Computed values

compound  symmetry  system  functional  remark  volume per atom [Å³ per atom]  measured
HfSnSi2O8  I-4m2, no. 119  -  MACE-MPA-0 (machine-learned potential)  -  11.0  -
InGa2P3  P3m1, no. 156  ε_biax = +1% in the (0001) plane  PBEsol  -  22.1  -
wurtzite-derived MgGeN2  -  ε_biax = -0.75% in the (001) plane  PBEsol+D3  -  11.8  -
Ni4GeSi3  Pm, no. 6  -  LDA  -  11.8  -
hcp Ru  P63/mmc  +2.25% biaxial strain in the (10-10) plane  PBE  -  14.2  unstrained Ru (P63/mmc): volume = 13.57 Å³/atom (diffraction)
YSc2N3  P4/mmm  -  PBEsol  -  12.3  -
tetragonal ZrO2  -  [110] axis strained uniaxially by +1.2%  PBEsol  -  11.2  unstrained ZrO2 (P42/nmc): volume = 11.16 Å³/atom (diffraction)
ScGaN2  P4/mmm, no. 123  ε_biax = +4.5% in the (001) plane  PBEsol  -  11.1  -
Li2TaNbO6  R3, no. 146  [0001] axis strained uniaxially by +1.2%  MACE-MPA-0 (machine-learned potential)  -  11.0  -
BaSrHf2O6  P4/mmm, no. 123  ε_biax = +1.5% in the (001) plane  PBEsol  -  14.4  -
Zr7NbC4  R3m, no. 160  -  SevenNet-l3i5 (machine-learned potential)  -  17.5  -
CoAl3  Pm-3m, no. 221  [111] axis strained uniaxially by -2.4%  PBEsol  -  13.2  -
CdHgTe2  P3m1, no. 156  [11-20] axis strained uniaxially by -3%  PBEsol  -  33.9  -
ScGe2SbTe5  P3m1, no. 156  ε_biax = -1.6% in the (0001) plane  rVV10  -  29.9  -
LaCu2Sn2  P4/nmm, no. 129  -  r²SCAN  -  21.5  volume = 20.94 Å³/atom (diffraction)
BaPtGe  P-6m2, no. 187  -  TPSS  -  26.5  BaPtGe (P213): volume = 25.59 Å³/atom (diffraction)
WS2  Fd-3m, no. 227  -  PBEsol  -  16.8  WS2 (R3m): volume = 17.74 Å³/atom (diffraction)
Ir2CoNi5Si8  Pm, no. 6  -  GFN1-xTB (tight binding)  doubtful: it relaxed to a cell whose proportions differ from the given one's by over 8%  14.0  -
CaAgZn  C2/m  +0.75% biaxial strain in the (001) plane  PBEsol  -  21.3  -
β-GeTe  -  ε_biax = -1.5% in the (001) plane  MACE-MPA-0 (machine-learned potential)  -  26.3  unstrained GeTe (Fm-3m): volume = 27.16 Å³/atom (diffraction)
Cd2SeTe  R-3m, no. 166  -  SevenNet-l3i5 (machine-learned potential)  -  26.2  -
HfTa2Fe  P4/mmm  -  SevenNet-l3i5 (machine-learned potential)  -  17.4  -
Al2PSb  P-4m2, no. 115  -  SevenNet-l3i5 (machine-learned potential)  -  25.4  -
KCrO2  C2/m, no. 12  -  PBEsol  -  11.7  KCrO2 (R-3m): volume = 11.97 Å³/atom (diffraction)
Mg3ZnO4  P4/mmm, no. 123  [001] axis strained uniaxially by -4.5%  rigid-ion Morse (force field)  -  9.2  -
SiO2  Ima2, no. 46  -  LDA  -  17.6  SiO2 (P3121): volume = 12.62 Å³/atom (diffraction)
MgZn  P-6m2, no. 187  -  PBEsol  -  17.2  -
L12 MnPd3  Pm-3m  -  PET-OMat-S (machine-learned potential)  -  15.1  MnPd3 (I4/mmm): volume = 14.83 Å³/atom (diffraction)
BP  P-6m2, no. 187  -  PET-OMAD-S (machine-learned potential)  -  10.3  BP (F-43m): volume = 11.68 Å³/atom (diffraction)
Ba2ZrSnS6  P4/mmm, no. 123  -  MACE-MPA-0 (machine-learned potential)  -  25.8  -
t-HfO2  -  under 3 GPa pressure  PET-OMat-S+D3(BJ) (machine-learned potential)  -  10.9  HfO2 (P21/c) at ambient pressure: volume = 11.53 Å³/atom (diffraction)
gamma-TiCu  P4/nmm  at 3 GPa  PET-MAD-S 1.6 (machine-learned potential)  -  13.8  TiCu (P4/nmm) at ambient pressure: volume = 14.22 Å³/atom (diffraction)